First-principles data

When MgY3Pd2CuAl2(110) (Amm2, #38) (thickness t = 3.8 Å) is calculated with HSE06, the calculated band gap is 0.0 eV.
We ran PBEsol+D3(BJ) on MgZn2O3 (C222_1, #20) and found that its calculated band gap is 1.4 eV. Experiment gives MgZn2O3 (alloy, P63mc) a band gap of 3.99 eV (film, optical transmission).
We ran HSE06 on the (001) surface of Pt2NiCu3 (I41/amd) (5.5 Å film) and found that its calculated band gap is 0.0 eV.
When LaAuCuGa2 (P4/nmm, #129) is calculated with HSE06, the calculated band gap is 0.0 eV.